Calculated properties

Within rev-vdW-DF2, a sheet of WSeS in C2/m (3 layers) is found to have a calculated band gap of 1.16 eV. As measured, WSeS (P3m1) has an optical gap of 1.84 eV (film, 1 layer, photoluminescence band centre).
indium monotelluride in P6_3/mmc was studied in HSE06@PBE, where its calculated band gap equals 0.70 eV. When InTe (P63/mmc) is measured, the band gap is 1.8 eV (film, 2 layers, scanning tunnelling spectroscopy).
Within GLLB-SC, a two-dimensional crystal of 4H-gallium selenide (number of layers: 4) is found to have a calculated band gap of 2.13 eV. Experimentally, GaSe (P63mc) has a band gap of 3.5 eV (film, 1 layer, 77 K, scanning tunnelling spectroscopy).
Within PBE+D3(BJ), NbWS4 in Pmmn is found to have a lattice constant a of 3.230 Å, a lattice constant b of 11.94 Å, a lattice constant c of 5.606 Å, a density of 6.220 g/cm³, a mean distance to the nearest neighbour of 2.417 Å and a mean spacing of the layers of 5.971 Å.